Calculated properties

Formula; Space group; System; Theory; Remark; Result; experimental value
PtFeCo3Ni3; No. 99; -; r2SCAN; -; "D(E) averaged from about 0.2 eV below to about 0.2 eV above EF 0.796 states/eV per atom; DOS spin polarization near EF -66.54 %; maximum atom-resolved spin moment 2.989 μ_B"; -
CoCdB2; Amm2; -; PBEsol; -; "theoretical density 7.488 g/cc; mean nearest-neighbour distance 2.014 Å; a-axis length 2.943 Å; unit-cell edge length b 2.731 Å; lattice constant c 10.65 Å; average distance from the Cd site to its first coordination shell 2.658 Å"; -
scandium aluminate (ScAlO3); No. 12; (001)-plane biaxial strain: -0.75%; PBEsol; doubtful; CBM effective mass 1.35 m0; -
Au2GeS3; Imm2; -; r2SCAN; doubtful: it relaxed to a cell whose proportions differ from the given one's by over 8%; theoretical band gap 0.00 eV; -
double perovskite Rb2AgSbCl6; -; (111)-plane biaxial strain: -1.2%; PBEsol; -; CBM effective mass 0.35 m0; -
gamma-TiCu; No. 129; -; LDA; without LO-TO splitting; highest Γ-point phonon frequency 318 cm⁻¹; -
ZrWSn2Se4S4; No. 12; (100)-plane biaxial strain: +0.75%; LDA; doubtful: the average over energy may be far from the value at the Fermi level itself, and can even change the other way; D(E) averaged from about 0.4 eV below to about 0.4 eV above EF 0.432 states/eV per atom; -
Ti4VN5; No. 166; -; PET-OMat-S (machine-learned potential); -; V/N 9.4 Å³ per atom; -
W2Mo2S3Se5; No. 8; +2% (100) biaxial strain, out-of-plane dimension fixed; PBE+D3(BJ); -; "hole effective mass mh* harmonically averaged over directions 0.757 m0; elastic strain energy 11.05 meV atom⁻¹; average in-plane stress (σxx + σyy)/2 (tensile > 0) 4.667 GPa"; -
InAg7O4; R-3m; -; MACE-MPA-0 (machine-learned potential); doubtful: it relaxed to a cell whose proportions differ from the given one's by over 8%; V/N 19.1 Å³ per atom; -
Nd4Ni13B4; No. 65; -; PBE; -; formation energy from the elements -0.33 eV per atom; -
PtCoNi6; P4/mmm; -; PBE; -; net spin moment 0.73 μB per atom; -
Cu3Au-type Pt3Pb; -; with the lattice vectors of Pt3Sn; PBEsol; -; "mean nearest-neighbour distance 2.833 Å; average distance from the Pb site to its 12 nearest neighbors 2.833 Å"; -
RuRhNi2Al4; No. 166; -; PBE; -; D(E) averaged from about 0.2 eV below to about 0.2 eV above EF 0.544 states/eV per atom; -
cubic perovskite CaHfO3; Pm-3m; -; rSCAN; -; theoretical minimum vertical band gap 4.619 eV; -
NaYbS2; No. 166; -; HSEsol; 4f levels left out; theoretical minimum vertical band gap 4.241 eV; -
IrCoNiSi6; P3m1; -; PBEsol; -; "theoretical density 6.503 g/cc; mean nearest-neighbour distance 2.316 Å; a-axis length 3.855 Å; lattice constant c 9.489 Å; average distance from the Ir site to its 8 nearest neighbors 2.433 Å"; -
antimony trisulfide (Sb2S3); -; two-dimensional structure, uniaxial ε = +1.2% along the shortest lattice translation; LDA; -; E_vac − E_VBM 5.80 eV; -
stishovite (SiO2); P42/mnm; at 3 GPa; PBE; -; relative change in volume ΔV/V0 -1.107 %; -
rutile tin dioxide; -; -; LDA; -; CBM effective mass 0.18 m0; electron mass = 0.3 m_e (density-of-states)
Al4Mn; R-3m; at 4.5 GPa; PBE; -; V/N 14.5 Å³ per atom; -
Ga2TeSe; No. 160; -; GW (G0W0 from PBE); -; theoretical minimum vertical band gap 0.821 eV; GaTe0.5Se0.5 (alloy, monoclinic, C2/m): band gap = 1.8 eV (nanostructure, photoluminescence)
HfVO4; No. 166; with the lattice vectors of HfSnO4; r2SCAN; -; "D(E) averaged from about 0.2 eV below to about 0.2 eV above EF 0.521 states/eV per atom; DOS spin polarization near EF 99.94 %; maximum atom-resolved spin moment 1.240 μ_B"; -
Mg2AgCd; Fm-3m; -; LDA; -; V/N 18.1 Å³ per atom; -
GaBNP; No. 156; -; PBEsol; -; lowest Γ-point phonon frequency excluding acoustic modes (imaginary reported as negative) 156.4 cm⁻¹; -
Pb2HfTiO6; P4mm; -2% biaxial strain in the (001) plane; SCAN; -; "hole effective mass mh* harmonically averaged over directions 0.510 m0; elastic strain energy 6.593 meV atom⁻¹; average in-plane stress (σxx + σyy)/2 (tensile > 0) -3.768 GPa"; -
Nb2CN; No. 166; +1.6% strain applied along the [0001] axis; PBEsol; -; V/N 11.1 Å³ per atom; -
Ga2CS; R3m; -; LDA; -; hole effective mass mh* harmonically averaged over directions 0.299 m0; -
Ta3Al3C5; No. 194; with the lattice vectors of Zr3Al3C5; r2SCAN; -; D(E) averaged from about 0.4 eV below to about 0.4 eV above EF 0.283 states/eV per atom; -
cubic BaZrO3; Pm-3m; +2% biaxial strain in the (111) plane; PET-MAD-S 1.6 (machine-learned potential); -; "elastic strain energy 10.67 meV atom⁻¹; average in-plane stress (σxx + σyy)/2 (tensile > 0) 5.635 GPa"; -
VPtS4; No. 10; at a pressure of 2 GPa; PBE+D3(BJ); -; "D(E) averaged from about 0.2 eV below to about 0.2 eV above EF 0.428 states/eV per atom; DOS spin polarization near EF 72.72 %; maximum atom-resolved spin moment 1.139 μ_B"; -
CdZnSe2; P63mc; -; PBEsol; without LO-TO splitting; highest Γ-point phonon frequency 232 cm⁻¹; -